Calculated properties

r2SCAN+U+rVV10 gives Mn2CrSbO6 [P21/c] a density ρ of 5.97 g cm⁻³ and a ΔE vs. competing phases of 17 meV atom⁻¹.
r²SCAN predicts that a (001)-oriented NiCa₁₆Si₇O₃₂ surface [P1] has a specific surface energy of 1.01 J/m².
r²SCAN gives the (105) surface of Sm5Zn4In [P4/mmm] a specific surface energy of 1.02 J/m².
RPBE predicts that the (11-21) surface of NbSn2 [P6222] has a ΔE_N (RPBE) of -0.95 eV.
r2SCAN+rVV10 gives Sn4GeTe4Se [R3m] a density ρ of 6.27 g cm⁻³, a ΔE vs. competing phases of 28 meV atom⁻¹ and a crystal binding energy relative to isolated atoms of 3.29 eV/atom.
r2SCAN+D4 gives WNbSeS₃ [Pm] a bulk modulus of 51 GPa.
HSE gives Ba₂OTe [P4/nmm] a net spin moment of 0.00 μ_B/atom.
a hybrid's calculation of manganese's light (HSE06 ΔSCF on r2SCAN+U's structure, scaled to measurement) predicts that Zn₂Li₃SbO₆ [C2/m] has a Mn²⁺ photoluminescence (PL) energy of 1.438 eV.
r²SCAN predicts that Au₅Pd₇ [C2/m] has a G of 34 GPa and an elastic modulus of 96 GPa.
r²SCAN predicts that InAgMg₁₄ [P4/mmm] has a mean energy for a set of vacant lattice sites of 0.49 eV.
the study of a defect in DD-RSH-CAM (with r2SCAN's lattice and size correction) gives a Ba_O center in Ruddlesden-Popper ZrBa₂O₄ [I4/mmm] a donor level below the CBM (DD-RSH-CAM) of 0.43 eV, a DD-RSH-CAM acceptor ionisation energy of the defect, measured from the valence band edge of 5.69 eV and a DD-RSH-CAM energy separation between the deepest defect level and the nearer of the VBM and CBM of 2.26 eV.
Experimentally, Mo3La2O12 (C2/c) has a density of 4.77 g/cm³ (given as specific gravity). r²SCAN gives Mo₃La₂O₁₂ [C2/c] a density ρ of 4.87 g cm⁻³, a ΔE vs. competing phases of -7 meV atom⁻¹ and a crystal binding energy relative to isolated atoms of 6.20 eV/atom.